Computed values

formula	symmetry	system	method	remark	result	experiment
ordered In0.5Al0.5P	P3m1, trigonal	fixed InAlAs2 cell	r2SCAN	-	CBM effective mass 0.12 m_0	-
Sn4PbAs2	P1, triclinic	-	LDA	doubtful: it includes the strain energy of another functional's geometry	heat of formation 0.05 eV/atom	-
Na2LiRhH6	P-3m1, trigonal	-	PBEsol	-	heat of formation -0.40 eV/atom	-
SrCdH4F8	F222, orthorhombic	-	PBEsol	doubtful	reciprocal of the direction-averaged inverse hole effective mass 8.241 m_0	-
TaVSSe3	P3m1, trigonal	-	optB88-vdW	-	N(E) within ~0.2 eV of EF 0.550 states/eV per atom; spin polarisation in the vicinity of the Fermi level 3.69 %; maximum local spin moment 0.916 μB	-
MoAsP	P2/c, monoclinic	-	PET-MAD-S 1.6 (machine-learned potential)	without LO-TO splitting	ω_max(Γ) 378 cm^-1	-
TiGaBr6	R-3, rhombohedral	-	LDA	doubtful: it includes the strain energy of another functional's geometry	heat of formation -1.27 eV/atom	-
Sc2Mn2Ga2C	C2/m, monoclinic	at a pressure of 10 GPa	PBEsol	-	length of lattice vector a 10.18 Å; cell length b 3.197 Å; lattice constant c 6.800 Å; volumetric mass density 6.255 g/cc; average nearest-neighbour interatomic distance 2.098 Å; minimum first-shell distance around Mn 1.801 Å	-
CsSbN2	Fd-3m, cubic	at a pressure of 2 GPa	HSE06	-	cell volume per atom 21.4 Å³/atom	-
RbCrVCl6	P-31c, trigonal	+1% isotropic strain within the (0001) plane	HSE06	-	maximum local spin moment 3.005 μB; strain energy 0.775 meV/atom; average in-plane normal stress (+ tensile, − compressive) 0.501 GPa	-
YMnC2	Cmcm, orthorhombic	parallel spin alignment	HSE06	-	calculated VBM–CBM gap 0.00 eV	-
In2Al5As6Bi	R3m, rhombohedral	-	r2SCAN	-	heat of formation -0.43 eV/atom	-
Sc2Se	P-3m1, trigonal	-	rev-vdW-DF2	-	N(E) within ~0.2 eV of EF 0.981 states/eV per atom	-
D022 TaPd3	-	at a pressure of 10 GPa	r2SCAN	-	N(E) within ~0.2 eV of EF 0.326 states/eV per atom; average band velocity magnitude at EF 5.722 10⁵ m/s	-
lead(II) telluride	Fm-3m, cubic	fixed InTe cell	PBEsol	-	Hill shear modulus 36.10 GPa; Young's modulus (Voigt–Reuss–Hill average) 94.04 GPa; elastic modulus C11 221.7 GPa; elastic modulus C12 8.29 GPa; elastic modulus C44 13.83 GPa	unstrained PbTe (Fm-3m): C11 = 107.95 GPa (single crystal, 303.2 K); unstrained PbTe (cubic, Fm-3m): shear modulus = 22 GPa (293 K, polycrystal average from single-crystal data); unstrained PbTe (rock salt, Fm-3m): Young's modulus = 54.1 GPa (ultrasonic sound velocity), C44 = 13 GPa (300 K); unstrained PbTe (Fm-3m): C12 = 7 GPa (single crystal, 300 K)
Sr2IrPt	R3m, rhombohedral	-	PBEsol	-	heat of formation -0.40 eV/atom	-
MnCoPd2	C2/m, monoclinic	-	PET-OMat-S (machine-learned potential)	-	heat of formation -0.01 eV/atom	-
ScAl3C3	P63/mmc	-	r²SCAN+rVV10	doubtful: the gap is so narrow that the bands may be inverted	reciprocal of the direction-averaged inverse hole effective mass 0.327 m_0	-
TiRu7	Fm-3m, cubic	-	SOGGA	-	N(E) within ~0.2 eV of EF 1.053 states/eV per atom	-
Cu2Zn2SSe3	Cmmm, orthorhombic	-	PET-MAD-S 1.6 (machine-learned potential)	-	heat of formation -0.32 eV/atom	-
Ag2CuAl2	I4/mmm, tetragonal	fixed Ag2CuIn2 cell	vdW-DF3-opt1	-	N(E) within ~0.2 eV of EF 0.371 states/eV per atom	-
Mn4GaAlN2	P-6m2	on the lattice of Ti4GaAlN2	HSE06	-	calculated VBM–CBM gap 0.00 eV	-
Zr3GeO8	I-42m, tetragonal	under +2.4% shear between [001] and [110]	r2SCAN	-	calculated minimum direct energy gap 4.746 eV	-
Na2SiSe3	P2_1/c, monoclinic	-	HSE06	-	calculated VBM–CBM gap 3.01 eV	-
TiNbAlC	P-3m1, trigonal	P-3m1 configuration, 17% heteroatomic pairs	PBEsol	-	cell volume per atom 13.9 Å³/atom	-
tantalum phosphide	I4_1md, tetragonal	+1.6% [110] uniaxial strain, lateral dimensions fixed	PET-OMAD-S (machine-learned potential)	-	strain energy 5.402 meV/atom; uniaxial stress (tension positive) 6.743 GPa	-
CaZrSiGeO7	P1	-	rigid-ion Morse (force field)	-	cell volume per atom 13.1 Å³/atom	-
FeMn4In5	P4/mmm, tetragonal	-	PBEsol+DMFT	-	maximum long-time d-shell magnetic moment in the paramagnetic phase 3.161 μB; maximum instantaneous local moment of a d shell 3.382 μB	-
Pb3ZnSe3Te	Pmm2, orthorhombic	-	HSE06	-	calculated minimum direct energy gap 0.950 eV	-
Ti3Mo	Immm, orthorhombic	-	LAK	doubtful: it includes the strain energy of another functional's geometry	heat of formation -0.02 eV/atom	-
HgSnSeTe	Amm2	-	rVV10	without LO-TO splitting	ω_max(Γ) 167 cm^-1	-
HfTi2Se6	C2/m, monoclinic	-1.6% isotropic strain within the (001) plane	r2SCAN	-	length of lattice vector a 12.43 Å; cell length b 4.811 Å; lattice constant c 8.338 Å; volumetric mass density 5.758 g/cc; average nearest-neighbour interatomic distance 2.535 Å; minimum first-shell distance around Ti 2.505 Å	-